{"formula": "As1 B8 N2 P3 Sb2", "sg": "C2", "xc": "r2SCANh", "calculated band-gap energy [eV]": 2.06}
{"formula": "Ti1 V3 W8", "sg": "P-4m2", "xc": "PBEsol+DMFT", "calculated band-gap energy [eV]": 0.00}
{"formula": "H1 K1 Na1 P1", "sg": "P3m1", "case": "+3% [11-20] uniaxial strain", "xc": "HSEsol", "calculated band-gap energy [eV]": 1.65}
{"formula": "chalcopyrite copper indium disulfide", "xc": "HSE06 hybrid DFT", "calculated band-gap energy [eV]": 1.33, "observed": "band gap 1.5 eV (optical absorption and thermoreflectance)"}
{"formula": "Lu1 Si1 Sm1", "sg": "I4/mmm", "xc": "r2SCAN meta-GGA", "calculated band-gap energy [eV]": 0.00}
{"formula": "Co2 Ni3 Pt1", "sg": "P3m1", "xc": "TASK", "calculated band-gap energy [eV]": 0.00}
{"formula": "Br5 Ir1 Tl2", "sg": "P4/mmm", "xc": "DFT-LDA", "calculated band-gap energy [eV]": 0.00}
{"formula": "La2 Ni1 Se4", "sg": "Fmmm", "xc": "HSE06 hybrid DFT", "calculated band-gap energy [eV]": 1.27}
{"formula": "ZnSeO4 (zinc selenate)", "sg": "I41/a", "xc": "PBE0", "calculated band-gap energy [eV]": 5.03}
{"formula": "Ag2 Ge1 Hg1 S1 Se3", "sg": "Cm", "xc": "AM05", "calculated band-gap energy [eV]": 0.00}
{"formula": "Ni1 Pt2 Si3", "sg": "R3m", "case": "under biaxial strain of -1% in the (11-20) plane", "xc": "DFT-LDA", "calculated band-gap energy [eV]": 0.00}
{"formula": "C2F4", "sg": "P21/c", "case": "at 6 GPa", "xc": "evGW0@r2SCAN", "calculated band-gap energy [eV]": 9.69}